Calculated properties

LiCoV4O8 (space group F-43m) | r2SCAN | net magnetic moment μ 0.29 μB/atom
Zn₂Mn₃O₈ (110) (space group P4₃32) | r²SCAN+U | surface energy σ 0.94 J m-2
In₂Ti₈N₇ (space group P6̄m2) | LDA | mean atomic volume 11.0 Å^3/atom
CdGa₇Al₇PbAs₁₆ (space group C2) | r2SCAN | formation energy from the elements -0.46 eV atom⁻¹
Na₅Mg₁₀In₄GaTe₂₀ (space group Pmn2₁) | r²SCAN+rVV10 | net magnetic moment μ 0.00 μB/atom
Ca2NiSi3 (space group C2221) | r2SCAN | incompressibility 81 GPa
SrBi₄Te₄ (space group P3̄m1) | r²SCAN+rVV10 | formation energy from the elements -0.57 eV atom⁻¹
Ta4W2AuTe (space group Cmcm) | r2SCAN | incompressibility 165 GPa
AgMg₂GaSe₄ (space group Pmn2₁) | HSE06 | calculated band gap Eg 2.60 eV
TmV31C31H (space group Cm) | r2SCAN | crystal density 6.08 g/cm^3 | DOS(EF) 0.51 per eV per atom
Ga4As3P (space group P-43m) | HSE06 | calculated band gap Eg 1.66 eV [experimental value: Ga4As3P (alloy, F-43m): band gap 1.72 eV (film, photoluminescence)]
Tb₆Zr₆N₁₁ (space group Cm) | r2SCAN | incompressibility 195 GPa
In4GaSbAs4 (space group I-4), (110) surface | r2SCAN | surface energy σ 0.66 J m-2
K₂₄Ir₈O₃₃ (space group Amm2), neutral oxygen vacancy (V_{O}) | r2SCAN | total magnetic moment difference (cell with one vacancy minus perfect cell) 0.00 Bohr magnetons
HgP₂ (space group P6₃/mmc) | vdW-DF-cx | mean atomic volume 21.8 Å^3/atom
Na₂Si₇As₆ (space group P2₁/m) | HSE06 | calculated band gap Eg 1.17 eV
HgPdO₂ (space group C2/m) | HSE06 | calculated band gap Eg 1.75 eV
MnHf₂N₄ (space group Pnnm), neutral nitrogen vacancy (V_{N}), N-rich | r2SCAN | defect formation enthalpy ΔHf -0.97 eV
Mo₃Si₅ (space group P4/mmm) | r2SCAN | formation energy from the elements -0.33 eV atom⁻¹
LiPt₂Al (110) (space group Fm3̄m) | RPBE | O adsorption energy (RPBE) 0.15 eV | CO adsorption energy using the revised PBE functional of Hammer, Hansen and Nørskov -1.22 eV | RPBE adsorption energy difference ΔE_O − ΔE_CO 1.37 eV
Cu₂SiSe₂S (space group Cmc2₁) | HSE06 | calculated smallest valence-to-conduction band separation at the same k-point 2.14 eV
ZrTi4N5 (space group I4/m) | r2SCAN | crystal density 5.82 g/cm^3 | signed distance to the hull of all other phases (positive above) 48 meV/atom | energy of cohesion 6.73 eV atom⁻¹ | DOS(EF) 0.43 per eV per atom
Lu₃Mg₂GaGe₂O₁₂ (001) (space group I4₁/acd) | r2SCAN | surface energy σ 1.56 J m-2
CaMg₃Se₄ (space group P4/mmm) | HSE06 | calculated band gap Eg 2.40 eV
Li₂HgIn₂S₅ (010) (space group Cm) | r2SCAN | surface energy σ 0.50 J m-2
Y₁₇MnGa₅HfO₃₆ (space group Cm) | r2SCAN | incompressibility 153 GPa
β-yttrium(III) fluoride | HSE06 | calculated band gap Eg 10.26 eV
K₂BiF₇ (space group P2₁/c) | derived from HSE06, and from the study of self-trapping (r²SCAN, with the carrier's self-interaction removed), with any spin-orbit correction | calculated bandgap with any SOC correction, minus the depth of the electron polaron level 2.39 eV
Ca₄IrGa₁₂ (110) (space group Im3̄m) | r2SCAN | surface energy σ 0.82 J m-2
Y₂MgAs₂Te (001) (space group P4/nmm) | r²SCAN+rVV10 | surface energy σ 0.28 J m-2
V₃O (space group C2/m) | r2SCAN | calculated band gap Eg 0.00 eV
Tl3Y3WO12 (space group R3), neutral O vacancy | r2SCAN | total magnetic moment difference (cell with one vacancy minus perfect cell) 0.00 Bohr magnetons